AlInBP3 in Pmn21, no. 31 / LDA / theoretical band gap: 0.30 eV
LuRb3BrCl5 in P1, no. 1 / r²SCAN / lowest q = 0 optical phonon frequency ν_opt (minus sign if imaginary): 25.61 1/cm / mean high-frequency relative permittivity: 2.434 / static refractive index n(0) averaged over directions: 1.560
BaAgSi in P63/mmc / HSE12s+SOC / density of states N(E) averaged over approximately E_F ± 0.2 eV: 0.658 states/eV per atom
nitrogen in P63/mmc, no. 194, +3% uniaxial strain along [11-20] / LDA / volume: 18.1 Å³ per atom
ordered GaAs0.8Sb0.2 in I-4m2, no. 119 / GFN1-xTB (tight binding) / volume: 25.0 Å³ per atom
silica in P6322, no. 182, +0.8% uniaxial strain along [0001] / GGA-PBEsol / lowest q = 0 optical phonon frequency ν_opt (minus sign if imaginary): 15.99 1/cm
AlFeCr2 in Pmmm, no. 47 / AM05 / magnetic moment per atom: 0.00 Bohr magnetons per atom
Ni2ZrP2 in I4/mmm, no. 139 / optPBE-vdW / volume: 13.4 Å³ per atom
Ga2AlAu3O6 in C2/m, no. 12 / r²SCAN (remark: doubtful) / directional harmonic mean hole mass ⟨1/m_h*⟩⁻¹: 0.403 mₑ
Ba2NF in R-3m, no. 166 / PET-OMAD-S (machine-learned potential) / volume: 22.5 Å³ per atom
Cs2ScInBr6 in R-3 / GGA-PBEsol (remark: without LO-TO splitting) / highest optical phonon frequency at Γ: 223 1/cm
CsCl-type CoSi in Pm-3m, -1.5% biaxial strain in the (001) plane / PET-OMat-S (machine-learned potential) / volume: 10.8 Å³ per atom
ordered Mg0.5Hg0.5S in R-3m, no. 166 / GGA-PBEsol / volume: 23.9 Å³ per atom
ordered Al0.5In0.5N in Pmn21, no. 31 / SCAN+rVV10 / volume: 12.6 Å³ per atom
Ga3ScZn2O8 in R-3m, no. 166 / GW (G0W0@r2SCAN) / theoretical band gap: 4.72 eV
Zn3Mg2S3Te2 in R3m, no. 160, +1% uniaxial strain along [1-100] / GGA-PBEsol / energy relative to the unstrained structure: 0.482 meV per atom / uniaxial stress σ (positive in tension): 0.647 GPa
Ga3AlNAs3 in P3m1 / HSE / density of states N(E) averaged over approximately E_F ± 0.2 eV: 0.039 states/eV per atom
ScAlGe in I4/mmm / GGA-PBEsol (remark: without LO-TO splitting) / highest optical phonon frequency at Γ: 331 1/cm
orthorhombic BeSiN2 in Pna21, -1.6% biaxial strain in the (001) plane / GGA-PBEsol (remark: without LO-TO splitting) / highest optical phonon frequency at Γ: 955 1/cm
GaCuLu in P63/mmc, no. 194 / HISS+SOC / volume: 18.3 Å³ per atom
Na2TaBiO6 in R3, +0.8% biaxial strain in the (0001) plane / r²SCAN / energy relative to the unstrained structure: 1.121 meV per atom / average of the two in-plane principal stresses (tension taken as positive): 1.833 GPa
InAgCa2Te4 in I-42m, no. 121 / LDA / lowest q = 0 optical phonon frequency ν_opt (minus sign if imaginary): 24.27 1/cm
HfTi2S6 in P-31m, -1.5% biaxial strain in the (0001) plane, other dimensions held / rVV10 (remark: without LO-TO splitting) / highest optical phonon frequency at Γ: 341 1/cm
Ru3W5 in Cmmm, no. 65 / r²SCAN / density of states N(E) averaged over approximately E_F ± 0.2 eV: 0.543 states/eV per atom
thallium hafnium bromide in C2/m, no. 12 / GAM / theoretical E_g^dir: 3.037 eV
TaNb2Sn3Se6 in P-62m / r²SCAN / maximum zone-centre vibrational frequency of the computational cell: 312.9 1/cm
CaCl2-type RuO2 in Pnnm / r²SCAN / volume: 10.4 Å³ per atom; vs experimental value: RuO2 (P42/mnm): volume = 10.46 Å³/atom (diffraction)
Pd3TiSi8 in Pm-3m, no. 221 / SevenNet-0 (machine-learned potential) / formation energy per atom: -0.22 eV atom⁻¹
Hg3Cd3Se2TeS3 in Cm, no. 8 / HSE12 (remark: doubtful: it includes the strain energy of another functional's geometry) / mixing energy relative to Cd3Hg3Se2Te4 and Cd3Hg3Se2S4 in the Cm structure: 19.30 meV per atom
YTeH in P-6m2, no. 187, -1.2% uniaxial strain along [0001] / r2SCAN+rVV10 / energy relative to the unstrained structure: 1.266 meV per atom / uniaxial stress σ (positive in tension): -1.677 GPa
PdHf2Mg2 in I4/mmm, no. 139 / PET-OMAD-S (machine-learned potential) / polycrystalline shear modulus in the Voigt-Reuss-Hill approximation: 32.78 GPa / E_VRH: 84.96 GPa / single-crystal elastic constant C11: 107.3 GPa / single-crystal elastic constant C12: 57.85 GPa / single-crystal elastic constant C13: 55.09 GPa / single-crystal elastic constant C33: 81.51 GPa
Ag4PdRh in Pmmm, no. 47 / r²SCAN / lowest q = 0 optical phonon frequency ν_opt (minus sign if imaginary): 52.91 1/cm